Relaxed structures from a DFT study of Rh on Sb's site in Sb2Se3 (Pnma)

They can include metastable forms and reference structures, such as a clean host or a free molecule. Learned potentials proposed many of the starting structures, and made any amorphous part.

A periodic cell (RhSb23Se36), relaxed in r2SCAN+rVV10 with forces of up to 0.22 eV/Å left:
60
Lattice="0 0 -11.609 0 -11.9659 0 -12.0115 0 0" pbc="T T T"
Sb -4.335 -8.968 -11.172
Sb -4.315 -4.966 -11.179
Sb -4.324 -0.959 -11.168
Se -10.433 -5.04 -11.105
Se -10.525 -9.06 -10.877
Se -10.532 -0.909 -10.91
Se -6.71 -8.963 -10.12
Se -6.689 -4.986 -10.145
Se -6.704 -1.002 -10.126
Rh -11.525 -10.972 -9.591
Sb -11.699 -2.935 -9.568
Sb -11.709 -7.025 -9.547
Se -3.498 -6.976 -9.384
Se -3.493 -2.978 -9.39
Se -3.578 -10.95 -9.347
Se -9.48 -10.981 -8.25
Se -9.506 -6.893 -8.11
Se -9.5 -3.1 -8.137
Se -0.453 -9.258 -7.89
Se -0.443 -0.731 -7.935
Sb -5.738 -10.936 -7.772
Sb -5.659 -6.952 -7.782
Sb -5.656 -2.948 -7.776
Se -0.731 -4.969 -7.177
Sb -10.228 -0.943 -6.462
Sb -10.239 -9.068 -6.439
Se -4.522 -8.952 -6.415
Se -4.476 -4.945 -6.441
Se -4.506 -0.941 -6.423
Sb -10.318 -5.005 -6.198
Se -7.632 -11.011 -5.196
Se -7.582 -7.002 -5.208
Sb -1.763 -6.961 -5.202
Se -7.567 -3.023 -5.217
Sb -1.752 -3.007 -5.162
Sb -1.84 -10.959 -5.108
Se -11.329 -10.995 -4.544
Se -11.33 -7.111 -4.429
Se -11.334 -2.884 -4.359
Sb -6.366 -5.011 -3.856
Sb -6.443 -9 -3.841
Sb -6.428 -1.024 -3.841
Se -2.449 -4.991 -3.512
Se -2.455 -9.069 -3.363
Se -2.483 -0.875 -3.336
Se -8.625 -8.983 -2.267
Se -8.551 -4.986 -2.299
Se -8.611 -1.004 -2.266
Sb -0.029 -4.995 -1.759
Sb -0.166 -0.938 -1.677
Sb -0.137 -9.036 -1.604
Se -5.435 -10.969 -1.51
Se -5.412 -6.989 -1.545
Se -5.412 -2.985 -1.53
Se -1.502 -6.957 -0.685
Se -1.495 -3.004 -0.711
Sb -7.803 -6.974 -0.475
Sb -7.807 -3.011 -0.468
Sb -7.812 -10.986 -0.45
Se -1.282 -10.955 -0.036

A periodic cell (RhSb23Se36, charge +2), relaxed in r2SCAN+rVV10 with forces of up to 0.22 eV/Å left:
60
Lattice="0 0 -11.609 0 -11.9659 0 -12.0115 0 0" pbc="T T T"
Sb -4.193 -8.898 -11.251
Sb -4.188 -4.956 -11.232
Se -10.437 -5.298 -11.072
Sb -3.986 -0.988 -11.131
Se -11.568 -9.679 -10.697
Se -0.152 -0.851 -10.546
Se -6.552 -4.964 -10.105
Se -6.375 -0.93 -10.085
Se -6.491 -8.997 -10.047
Sb -0.124 -7.01 -9.92
Sb -0.082 -3.277 -9.727
Se -3.082 -10.944 -9.365
Se -3.411 -6.948 -9.373
Se -3.36 -2.991 -9.357
Rh -0.345 -11.079 -8.832
Se -9.963 -11.054 -8.271
Se -9.634 -7.082 -8.27
Se -9.685 -2.978 -8.325
Sb -5.315 -10.934 -7.78
Sb -5.575 -6.957 -7.788
Sb -5.556 -2.917 -7.774
Se -0.683 -9.1 -7.24
Se -0.736 -4.86 -7.168
Se -0.707 -0.891 -7.138
Sb -10.203 -5.08 -6.567
Sb -10.202 -8.971 -6.417
Se -4.424 -4.935 -6.42
Sb -10.196 -1.083 -6.445
Se -4.385 -8.879 -6.337
Se -4.349 -1.004 -6.319
Sb -1.763 -6.881 -5.389
Se -7.528 -11.003 -5.321
Sb -1.759 -10.941 -5.248
Se -7.538 -6.977 -5.2
Se -7.54 -3.034 -5.223
Sb -1.756 -3.069 -5.081
Se -11.285 -6.944 -4.579
Se -11.333 -10.916 -4.221
Se -11.299 -2.89 -4.199
Sb -6.416 -9.02 -3.878
Sb -6.303 -4.99 -3.904
Sb -6.395 -1.004 -3.896
Se -2.398 -8.845 -3.485
Se -2.398 -5.06 -3.434
Se -2.399 -0.903 -3.275
Sb -0.023 -8.769 -2.448
Se -8.535 -8.979 -2.193
Se -8.422 -4.96 -2.183
Se -8.515 -0.98 -2.206
Sb 0 -1.009 -2.245
Sb -12.009 -5.06 -1.854
Se -5.314 -10.944 -1.505
Se -5.285 -6.982 -1.48
Se -5.262 -2.95 -1.486
Se -1.128 -10.447 -0.701
Se -1.482 -6.907 -0.688
Se -1.277 -3.087 -0.744
Sb -7.654 -10.962 -0.417
Sb -7.677 -6.938 -0.406
Sb -7.612 -2.962 -0.405

A periodic cell (RhSb23Se36, charge +4), relaxed in r2SCAN+rVV10 with forces of up to 0.26 eV/Å left:
60
Lattice="0 0 -11.609 0 -11.9659 0 -12.0115 0 0" pbc="T T T"
Sb -4.18 -8.925 -11.299
Sb -4.17 -4.939 -11.249
Sb -4.074 -1.012 -11.228
Se -11.634 -9.794 -10.77
Se -10.717 -4.95 -10.779
Se -11.738 -0.917 -10.595
Se -6.472 -8.998 -10.084
Se -6.523 -4.959 -10.116
Se -6.412 -0.938 -10.102
Sb -0.24 -7.013 -9.723
Se -3.045 -10.988 -9.433
Se -3.379 -6.952 -9.431
Se -3.326 -2.97 -9.407
Sb -11.932 -3.103 -9.194
Rh -0.358 -11.187 -8.9
Se -9.964 -11.102 -8.274
Se -9.651 -7.109 -8.33
Se -9.549 -2.958 -8.11
Sb -5.269 -10.958 -7.843
Sb -5.548 -6.967 -7.777
Sb -5.5 -2.932 -7.822
Se -0.713 -9.174 -7.377
Se -0.699 -5.062 -7.22
Se -0.677 -0.934 -7.142
Sb -10.237 -9.036 -6.503
Sb -10.166 -5.207 -6.48
Se -4.366 -8.908 -6.355
Se -4.397 -4.954 -6.414
Sb -10.188 -1.03 -6.257
Se -4.343 -1.006 -6.339
Se -7.524 -10.985 -5.386
Se -7.539 -6.977 -5.285
Sb -1.843 -6.894 -5.275
Se -7.54 -3.026 -5.264
Sb -1.777 -10.919 -5.249
Sb -1.786 -3.025 -5.119
Se -11.347 -6.989 -4.522
Se -11.327 -10.889 -4.275
Se -11.307 -2.941 -4.262
Sb -6.439 -9.018 -3.912
Sb -6.362 -4.988 -3.923
Sb -6.409 -0.991 -3.933
Se -2.446 -8.893 -3.451
Se -2.394 -5.005 -3.423
Se -2.417 -0.919 -3.368
Sb -0.055 -8.733 -2.395
Sb -11.99 -0.958 -2.339
Se -8.534 -8.954 -2.207
Se -8.468 -4.972 -2.18
Se -8.522 -0.973 -2.239
Sb -0.061 -4.889 -1.741
Se -5.302 -10.942 -1.556
Se -5.285 -6.983 -1.471
Se -5.277 -2.933 -1.518
Se -1.174 -10.597 -0.768
Se -1.433 -6.876 -0.674
Se -1.302 -2.828 -0.735
Sb -7.651 -10.955 -0.444
Sb -7.666 -6.947 -0.39
Sb -7.643 -2.97 -0.433

A periodic cell (RhSb23Se36, charge -2), relaxed in r2SCAN+rVV10 with forces of up to 0.14 eV/Å left:
60
Lattice="0 0 -11.609 0 -11.9659 0 -12.0115 0 0" pbc="T T T"
Sb -4.386 -9.012 -11.282
Sb -4.391 -0.923 -11.281
Se -10.413 -8.589 -11.095
Sb -4.289 -4.963 -11.08
Se -10.479 -1.404 -11.097
Se -10.611 -5.02 -10.904
Rh -10.576 -10.985 -10.603
Se -6.721 -8.962 -10.101
Se -6.728 -0.991 -10.11
Se -6.676 -4.978 -10.032
Sb -11.886 -3.05 -9.659
Sb -11.836 -6.998 -9.619
Se -3.538 -10.955 -9.438
Se -3.502 -6.977 -9.338
Se -3.509 -2.96 -9.343
Se -9.415 -10.976 -8.39
Se -9.596 -6.965 -8.064
Se -9.617 -3.043 -8.126
Sb -5.653 -10.926 -7.777
Sb -5.643 -6.936 -7.762
Sb -5.646 -2.947 -7.746
Se -0.72 -9.052 -7.323
Se -0.712 -0.942 -7.321
Se -0.71 -4.982 -7.199
Sb -10.264 -0.944 -6.569
Sb -10.292 -9.062 -6.492
Se -4.481 -8.953 -6.39
Se -4.508 -4.933 -6.368
Se -4.48 -0.928 -6.38
Sb -10.302 -5.006 -6.193
Sb -1.701 -7.045 -5.405
Sb -1.702 -2.918 -5.38
Sb -1.714 -10.971 -5.188
Se -7.593 -2.985 -5.151
Se -7.59 -10.995 -5.146
Se -7.58 -7.035 -5.148
Se -11.3 -7.05 -4.424
Se -11.322 -2.95 -4.39
Se -11.327 -10.965 -4.222
Sb -6.475 -5.01 -3.773
Sb -6.419 -1.002 -3.765
Sb -6.422 -9.026 -3.744
Se -2.497 -4.993 -3.596
Se -2.46 -9 -3.424
Se -2.452 -0.964 -3.399
Se -8.618 -8.964 -2.205
Se -8.652 -4.981 -2.234
Se -8.613 -1 -2.194
Sb -0.162 -8.862 -1.997
Sb -0.419 -4.986 -1.962
Sb -0.114 -1.079 -2.03
Se -5.384 -10.955 -1.47
Se -5.402 -6.951 -1.524
Se -5.416 -3.008 -1.514
Se -1.592 -6.957 -0.611
Se -1.574 -3.004 -0.64
Se -0.653 -10.973 -0.369
Sb -7.796 -7.005 -0.421
Sb -7.809 -2.98 -0.411
Sb -8.164 -10.979 -0.228

A periodic cell (RhSb23Se36, charge -4), relaxed in r2SCAN+rVV10 with forces of up to 0.20 eV/Å left:
60
Lattice="0 0 -11.609 0 -11.9659 0 -12.0115 0 0" pbc="T T T"
Sb -4.343 -9.089 -11.352
Sb -4.342 -0.914 -11.319
Se -10.398 -8.589 -11.166
Se -10.451 -1.443 -11.168
Sb -4.27 -5.003 -11.05
Se -10.594 -5.028 -10.902
Rh -10.448 -11.004 -10.761
Se -6.69 -8.987 -10.125
Se -6.7 -0.997 -10.12
Se -6.662 -4.988 -10.006
Sb -11.755 -7.012 -9.577
Sb -11.826 -3.045 -9.604
Se -3.537 -10.973 -9.438
Se -3.463 -6.965 -9.314
Se -3.475 -2.989 -9.32
Se -9.651 -10.98 -8.362
Se -9.575 -6.987 -7.993
Se -9.605 -3.031 -8.049
Sb -5.677 -10.931 -7.821
Sb -5.625 -6.946 -7.8
Sb -5.631 -2.959 -7.791
Se -0.717 -9.018 -7.222
Se -0.7 -4.996 -7.154
Se -0.725 -0.963 -7.236
Sb -10.283 -0.874 -6.453
Sb -10.278 -9.183 -6.386
Se -4.483 -8.978 -6.419
Se -4.521 -4.946 -6.365
Se -4.494 -0.921 -6.411
Sb -10.33 -5.02 -6.134
Sb -1.717 -7.043 -5.325
Sb -1.731 -2.909 -5.272
Sb -1.752 -10.971 -5.2
Se -7.585 -11.001 -5.133
Se -7.552 -7.055 -5.141
Se -7.559 -2.996 -5.149
Se -11.36 -10.972 -4.222
Se -11.377 -7.021 -4.233
Se -11.379 -2.975 -4.227
Sb -6.437 -5.023 -3.767
Sb -6.399 -1.022 -3.761
Sb -6.397 -9.037 -3.735
Se -2.587 -4.972 -3.503
Se -2.507 -8.997 -3.432
Se -2.481 -0.968 -3.408
Se -8.585 -8.955 -2.219
Se -8.646 -4.995 -2.249
Se -8.588 -1.032 -2.224
Sb -0.427 -4.965 -1.985
Sb -0.264 -8.934 -1.868
Sb -0.182 -0.984 -1.834
Se -5.056 -10.972 -1.562
Se -5.38 -6.958 -1.527
Se -5.39 -3.022 -1.539
Se -1.602 -6.953 -0.584
Se -1.588 -2.973 -0.581
Sb -7.803 -2.971 -0.453
Sb -7.806 -7.033 -0.433
Sb -8.158 -10.996 -0.204
Se -1.024 -10.97 -0.199

A periodic cell (RhSb23Se36, charge -3, atomic moments summing to 0.7 μB), relaxed in r2SCAN+rVV10 with forces of up to 0.25 eV/Å left:
60
Lattice="0 0 -11.609 0 -11.9659 0 -12.0115 0 0" pbc="T T T"
Sb -4.357 -9.045 -11.332
Sb -4.36 -0.906 -11.325
Se -10.461 -1.42 -11.153
Se -10.403 -8.574 -11.147
Sb -4.28 -4.969 -11.064
Se -10.604 -5.021 -10.914
Rh -10.513 -10.982 -10.682
Se -6.698 -8.973 -10.124
Se -6.704 -0.981 -10.127
Se -6.67 -4.977 -10.029
Sb -11.85 -3.03 -9.652
Sb -11.804 -7.003 -9.617
Se -3.522 -10.957 -9.459
Se -3.482 -6.962 -9.33
Se -3.484 -2.968 -9.337
Se -9.503 -10.975 -8.367
Se -9.582 -6.977 -8.051
Se -9.602 -3.027 -8.106
Sb -5.649 -10.922 -7.809
Sb -5.633 -6.937 -7.785
Sb -5.635 -2.942 -7.778
Se -0.705 -9.044 -7.3
Se -0.703 -0.945 -7.298
Se -0.695 -4.98 -7.204
Sb -10.27 -9.107 -6.465
Sb -10.258 -0.918 -6.526
Se -4.474 -8.958 -6.414
Se -4.517 -4.932 -6.373
Se -4.477 -0.922 -6.404
Sb -10.309 -5.013 -6.181
Sb -1.704 -7.039 -5.388
Sb -1.708 -2.92 -5.355
Se -7.576 -10.989 -5.151
Sb -1.72 -10.967 -5.22
Se -7.572 -2.978 -5.156
Se -7.559 -7.041 -5.146
Se -11.329 -7.036 -4.365
Se -11.345 -2.967 -4.333
Se -11.339 -10.968 -4.23
Sb -6.452 -5.01 -3.773
Sb -6.409 -0.997 -3.766
Sb -6.403 -9.03 -3.733
Se -2.533 -4.989 -3.576
Se -2.476 -8.99 -3.453
Se -2.464 -0.97 -3.433
Se -8.603 -8.96 -2.22
Se -8.644 -4.979 -2.245
Se -8.6 -1.003 -2.215
Sb -0.209 -8.895 -1.958
Sb -0.421 -4.98 -1.976
Sb -0.156 -1.043 -1.98
Se -5.156 -10.953 -1.546
Se -5.389 -6.947 -1.54
Se -5.397 -3.01 -1.536
Se -1.601 -6.954 -0.617
Se -1.58 -2.992 -0.635
Sb -7.797 -7.014 -0.435
Sb -7.801 -2.96 -0.436
Se -0.817 -10.97 -0.31
Sb -8.166 -10.977 -0.22

A periodic cell (RhSb23Se36, charge -1, atomic moments summing to 0.8 μB), relaxed in r2SCAN+rVV10 with forces of up to 0.15 eV/Å left:
60
Lattice="0 0 -11.609 0 -11.9659 0 -12.0115 0 0" pbc="T T T"
Sb -4.35 -8.996 -11.237
Sb -4.352 -0.952 -11.234
Se -10.378 -8.586 -11.1
Sb -4.291 -4.965 -11.1
Se -10.445 -1.373 -11.1
Se -10.609 -5.01 -10.911
Rh -10.6 -10.934 -10.646
Se -6.702 -8.962 -10.103
Se -6.677 -4.978 -10.051
Se -6.711 -0.991 -10.11
Sb -11.863 -6.989 -9.655
Sb -11.872 -3.023 -9.677
Se -3.522 -10.958 -9.414
Se -3.503 -6.975 -9.336
Se -3.51 -2.967 -9.338
Se -9.555 -10.998 -8.405
Se -9.613 -6.97 -8.089
Se -9.623 -3.056 -8.103
Sb -5.653 -10.929 -7.774
Sb -5.651 -6.935 -7.755
Sb -5.655 -2.952 -7.74
Se -0.741 -9.029 -7.315
Se -0.731 -0.952 -7.292
Se -0.738 -4.992 -7.189
Sb -10.312 -9.062 -6.499
Sb -10.298 -0.985 -6.501
Se -4.483 -8.948 -6.395
Se -4.508 -4.939 -6.371
Se -4.483 -0.938 -6.379
Sb -10.322 -5.01 -6.22
Sb -1.709 -7.028 -5.385
Sb -1.723 -2.919 -5.344
Se -7.597 -10.995 -5.178
Sb -1.726 -10.978 -5.213
Se -7.594 -2.989 -5.152
Se -7.587 -7.034 -5.15
Se -11.319 -7.061 -4.367
Se -11.312 -2.945 -4.381
Se -11.338 -10.956 -4.234
Sb -6.409 -9.019 -3.798
Sb -6.46 -5.012 -3.768
Sb -6.409 -1.003 -3.806
Se -2.495 -4.982 -3.574
Se -2.497 -9.013 -3.417
Se -2.454 -0.956 -3.387
Se -8.583 -8.984 -2.213
Se -8.633 -4.982 -2.23
Se -8.587 -0.982 -2.201
Sb -0.213 -8.898 -2.05
Sb -0.394 -4.989 -1.958
Sb -0.126 -1.089 -1.988
Se -5.377 -6.954 -1.531
Se -5.396 -3.004 -1.519
Se -5.426 -10.958 -1.436
Se -1.576 -6.958 -0.627
Se -1.566 -2.998 -0.629
Sb -7.759 -6.991 -0.431
Sb -7.777 -2.981 -0.414
Sb -7.998 -10.971 -0.319
Se -0.711 -10.972 -0.306

A periodic cell (RhSb23Se36, charge +1, atomic moments summing to 0.7 μB), relaxed in r2SCAN+rVV10 with forces of up to 0.10 eV/Å left:
60
Lattice="0 0 -11.609 0 -11.9659 0 -12.0115 0 0" pbc="T T T"
Sb -4.338 -8.973 -11.174
Sb -4.318 -4.968 -11.176
Sb -4.325 -0.969 -11.168
Se -10.441 -5.033 -11.11
Se -10.507 -9.052 -10.893
Se -10.529 -0.925 -10.917
Se -6.71 -8.963 -10.121
Se -6.692 -4.986 -10.143
Se -6.702 -0.998 -10.129
Rh -11.501 -10.958 -9.621
Sb -11.707 -2.932 -9.555
Sb -11.659 -7.009 -9.532
Se -3.566 -10.954 -9.356
Se -3.495 -6.979 -9.389
Se -3.494 -2.981 -9.391
Se -9.464 -10.977 -8.259
Se -9.473 -6.896 -8.087
Se -9.501 -3.108 -8.129
Se -0.461 -0.712 -7.966
Se -0.443 -9.272 -7.938
Sb -5.72 -10.937 -7.766
Sb -5.651 -6.953 -7.781
Sb -5.654 -2.95 -7.775
Se -0.733 -4.968 -7.188
Sb -10.247 -0.932 -6.491
Sb -10.239 -9.07 -6.441
Se -4.499 -8.953 -6.42
Se -4.474 -4.947 -6.437
Se -4.488 -0.946 -6.425
Sb -10.328 -4.995 -6.184
Se -7.64 -11.006 -5.205
Se -7.592 -7.003 -5.207
Sb -1.771 -6.971 -5.188
Se -7.58 -3.012 -5.221
Sb -1.858 -10.959 -5.075
Sb -1.758 -3.023 -5.148
Se -11.337 -11.001 -4.535
Se -11.33 -7.113 -4.425
Se -11.334 -2.889 -4.345
Sb -6.401 -5.003 -3.862
Sb -6.45 -8.997 -3.841
Sb -6.434 -1.017 -3.846
Se -2.46 -5.01 -3.497
Se -2.477 -9.06 -3.338
Se -2.496 -0.882 -3.315
Se -8.627 -8.98 -2.273
Se -8.579 -4.978 -2.293
Se -8.613 -0.998 -2.272
Sb -0.051 -5.005 -1.76
Sb -0.181 -0.953 -1.682
Sb -0.167 -9.03 -1.605
Se -5.402 -6.989 -1.566
Se -5.427 -10.969 -1.524
Se -5.404 -2.983 -1.547
Se -1.496 -3.018 -0.694
Se -1.488 -6.958 -0.621
Sb -7.803 -10.981 -0.465
Sb -7.784 -6.972 -0.486
Sb -7.79 -2.996 -0.472
Se -1.267 -10.955 -0.023

A periodic cell (RhSb23Se36, charge +3, atomic moments summing to 0.7 μB), relaxed in r2SCAN+rVV10 with forces of up to 0.19 eV/Å left:
60
Lattice="0 0 -11.609 0 -11.9659 0 -12.0115 0 0" pbc="T T T"
Sb -4.196 -8.912 -11.268
Sb -4.185 -4.944 -11.23
Sb -4.101 -1.001 -11.211
Se -10.515 -5.143 -10.939
Se -11.561 -9.695 -10.726
Se -11.69 -0.844 -10.542
Se -6.492 -8.995 -10.063
Se -6.551 -4.957 -10.112
Se -6.444 -0.926 -10.092
Sb -0.152 -7.027 -9.839
Sb -12.005 -3.238 -9.539
Se -3.048 -10.965 -9.417
Se -3.404 -6.95 -9.404
Se -3.366 -2.965 -9.391
Rh -0.288 -11.127 -8.874
Se -9.643 -7.099 -8.275
Se -9.914 -11.061 -8.233
Se -9.633 -2.985 -8.233
Sb -5.26 -10.942 -7.818
Sb -5.57 -6.963 -7.796
Sb -5.534 -2.926 -7.803
Se -0.693 -9.134 -7.306
Se -0.719 -4.949 -7.175
Se -0.695 -0.916 -7.164
Sb -10.195 -5.129 -6.521
Sb -10.221 -9.001 -6.425
Se -4.423 -4.943 -6.425
Sb -10.207 -1.074 -6.357
Se -4.382 -8.883 -6.345
Se -4.358 -1.009 -6.323
Se -7.523 -10.991 -5.36
Sb -1.781 -10.943 -5.279
Sb -1.795 -6.891 -5.328
Se -7.54 -6.977 -5.242
Se -7.549 -3.032 -5.244
Sb -1.793 -3.065 -5.099
Se -11.314 -6.965 -4.52
Se -11.346 -10.916 -4.259
Se -11.323 -2.912 -4.231
Sb -6.425 -9.018 -3.899
Sb -6.336 -4.994 -3.926
Sb -6.42 -0.999 -3.914
Se -2.418 -8.881 -3.469
Se -2.416 -5.041 -3.425
Se -2.417 -0.915 -3.332
Sb -0.037 -8.778 -2.431
Sb -0.007 -0.993 -2.305
Se -8.545 -8.96 -2.21
Se -8.447 -4.965 -2.184
Se -8.543 -0.973 -2.218
Sb -0.032 -4.952 -1.786
Se -5.343 -10.943 -1.52
Se -5.299 -6.981 -1.472
Se -5.29 -2.936 -1.487
Se -1.133 -10.52 -0.685
Se -1.443 -6.882 -0.687
Se -1.288 -2.953 -0.685
Sb -7.694 -10.956 -0.436
Sb -7.679 -6.949 -0.399
Sb -7.654 -2.967 -0.412

A periodic cell (RhSb23Se36), relaxed in r2SCAN+rVV10 with forces of up to 0.15 eV/Å left:
60
Lattice="0 0 -11.609 0 -11.9659 0 -12.0115 0 0" pbc="T T T"
Sb -4.196 -8.996 -11.325
Sb -4.203 -0.96 -11.293
Sb -4.306 -4.969 -11.156
Se -10.447 -9.019 -10.965
Se -10.495 -5.022 -10.968
Se -10.472 -1.04 -10.958
Se -6.702 -9.197 -10.438
Se -6.7 -0.757 -10.41
Se -6.664 -5 -10.069
Sb -11.652 -11 -9.604
Sb -11.672 -7.026 -9.642
Sb -11.696 -3.018 -9.629
Se -3.467 -10.954 -9.436
Se -3.544 -7.049 -9.402
Se -3.578 -2.928 -9.378
Se -9.494 -10.979 -8.036
Se -9.517 -6.991 -8.048
Se -9.532 -3.007 -8.049
Sb -5.613 -10.946 -7.811
Sb -5.672 -6.993 -7.82
Sb -5.714 -2.962 -7.775
Se -0.645 -8.974 -7.276
Se -0.659 -4.984 -7.275
Se -0.649 -0.989 -7.281
Se -4.569 -4.97 -6.48
Se -4.461 -0.97 -6.467
Se -4.451 -8.955 -6.448
Sb -10.267 -8.984 -6.236
Sb -10.278 -5.001 -6.245
Sb -10.271 -1.016 -6.235
Sb -1.732 -10.948 -5.365
Sb -1.759 -6.964 -5.355
Sb -1.757 -2.968 -5.352
Se -7.507 -10.996 -5.164
Se -7.605 -7.079 -5.078
Se -7.606 -2.923 -5.097
Se -11.366 -10.969 -4.304
Se -11.389 -6.969 -4.313
Se -11.382 -2.998 -4.32
Sb -6.326 -9.026 -3.782
Sb -6.327 -0.989 -3.785
Sb -6.496 -5.006 -3.744
Se -2.532 -4.967 -3.551
Se -2.484 -8.965 -3.538
Se -2.488 -0.973 -3.536
Se -8.628 -4.963 -2.227
Se -8.363 -9.257 -2.021
Sb -0.305 -8.931 -1.993
Sb -0.357 -4.95 -1.979
Sb -0.313 -0.967 -1.977
Se -8.369 -0.735 -2.008
Se -5.331 -10.979 -1.494
Se -5.387 -6.945 -1.513
Se -5.386 -3.025 -1.491
Se -1.485 -10.921 -0.633
Se -1.531 -6.948 -0.633
Se -1.545 -2.94 -0.63
Rh -7.457 -10.975 -0.438
Sb -7.764 -7.071 -0.419
Sb -7.764 -2.912 -0.407

A periodic cell (RhSb23Se36, charge +2), relaxed in r2SCAN+rVV10 with forces of up to 0.12 eV/Å left:
60
Lattice="0 0 -11.609 0 -11.9659 0 -12.0115 0 0" pbc="T T T"
Sb -4.145 -9.034 -11.26
Sb -4.24 -4.973 -11.187
Sb -4.1 -0.944 -11.227
Se -10.442 -9.014 -10.991
Se -10.473 -5.033 -10.997
Se -10.437 -1.024 -10.99
Se -6.656 -9.184 -10.321
Se -6.819 -4.962 -10.301
Se -6.616 -0.803 -10.304
Sb -11.665 -10.995 -9.665
Sb -11.656 -7.032 -9.654
Sb -11.645 -2.998 -9.652
Se -3.388 -10.962 -9.364
Se -3.68 -6.93 -9.36
Se -3.67 -3.056 -9.344
Se -9.531 -10.971 -8.058
Se -9.516 -6.984 -8.036
Se -9.515 -3.003 -8.03
Sb -5.659 -10.947 -7.925
Sb -5.761 -6.976 -7.675
Sb -5.787 -2.998 -7.644
Se -0.674 -8.963 -7.29
Se -0.662 -4.973 -7.277
Se -0.674 -0.991 -7.297
Se -4.478 -8.912 -6.481
Se -4.494 -1.024 -6.485
Se -4.607 -4.978 -6.357
Sb -10.302 -8.984 -6.265
Sb -10.306 -1.004 -6.259
Sb -10.302 -5 -6.238
Se -7.472 -11.002 -5.402
Sb -1.745 -10.942 -5.375
Sb -1.757 -6.945 -5.359
Sb -1.753 -2.973 -5.355
Se -7.608 -2.912 -4.983
Se -7.626 -7.122 -4.938
Se -11.406 -10.962 -4.297
Se -11.401 -6.968 -4.297
Se -11.393 -2.986 -4.295
Sb -6.233 -0.913 -3.984
Sb -6.259 -9.125 -3.937
Sb -6.374 -5.024 -3.674
Se -2.526 -8.954 -3.554
Se -2.524 -0.969 -3.552
Se -2.548 -4.962 -3.54
Se -8.425 -9.784 -2.162
Se -8.555 -4.969 -2.155
Se -8.421 -0.208 -2.164
Sb -0.371 -8.918 -1.992
Sb -0.38 -4.958 -1.987
Sb -0.364 -0.975 -1.996
Se -5.395 -7.064 -1.565
Se -5.337 -2.923 -1.56
Se -5.253 -10.992 -1.314
Se -1.516 -10.921 -0.629
Se -1.566 -6.926 -0.597
Se -1.548 -2.956 -0.597
Sb -7.695 -6.934 -0.376
Sb -7.63 -2.977 -0.395
Rh -7.37 -11.001 -0.237

A periodic cell (RhSb23Se36, charge -4), relaxed in r2SCAN+rVV10:
60
Lattice="0 0 -11.609 0 -11.9659 0 -12.0115 0 0" pbc="T T T"
Sb -4.548 -9.148 -11.252
Se -10.16 -0.751 -11.303
Sb -4.201 -0.97 -11.157
Se -10.382 -5.065 -11.104
Sb -4.302 -5.08 -11.117
Se -10.457 -8.892 -10.979
Se -6.622 -5.034 -10.01
Se -6.716 -9.007 -9.873
Se -6.535 -0.964 -9.915
Sb -11.687 -6.918 -9.829
Sb -11.648 -2.477 -9.837
Sb -11.775 -11.287 -9.664
Se -3.425 -7.084 -9.452
Se -3.391 -11.003 -9.38
Se -3.392 -3.071 -9.378
Se -9.54 -6.866 -8.063
Se -9.515 -2.788 -8.054
Se -9.592 -11.02 -8.05
Sb -5.595 -7.087 -7.889
Sb -5.588 -10.986 -7.796
Sb -5.547 -3.095 -7.769
Se -0.69 -8.929 -7.262
Se -0.694 -4.824 -7.235
Se -0.706 -0.912 -7.026
Se -4.36 -8.987 -6.427
Se -4.382 -5.018 -6.389
Se -4.387 -1.033 -6.426
Sb -10.304 -8.854 -6.286
Sb -10.291 -4.871 -6.324
Sb -10.243 -0.91 -6.177
Se -7.512 -11.066 -5.26
Sb -1.764 -10.832 -5.307
Se -7.463 -7.152 -5.253
Sb -1.742 -6.879 -5.332
Sb -1.784 -2.935 -5.261
Se -7.451 -3.126 -5.208
Se -11.317 -6.907 -4.366
Se -11.37 -10.824 -4.235
Se -11.395 -2.945 -4.192
Sb -6.329 -1.088 -3.885
Sb -6.314 -5.155 -3.816
Sb -6.516 -9.08 -3.667
Se -2.46 -8.825 -3.452
Se -2.53 -0.893 -3.477
Se -2.443 -4.957 -3.438
Se -8.618 -1.059 -2.495
Se -8.568 -5.131 -2.397
Se -8.701 -9.078 -2.233
Sb -0.248 -0.864 -2.116
Sb -0.227 -8.849 -1.9
Sb -0.176 -4.921 -1.887
Se -5.313 -3.061 -1.627
Se -5.463 -7.101 -1.526
Se -5.767 -11.242 -1.23
Se -1.446 -10.885 -0.622
Sb -8.033 -7.106 -0.58
Se -1.511 -6.877 -0.563
Sb -7.704 -2.886 -0.621
Se -1.36 -2.813 -0.602
Rh -7.796 -0.3 -0.295
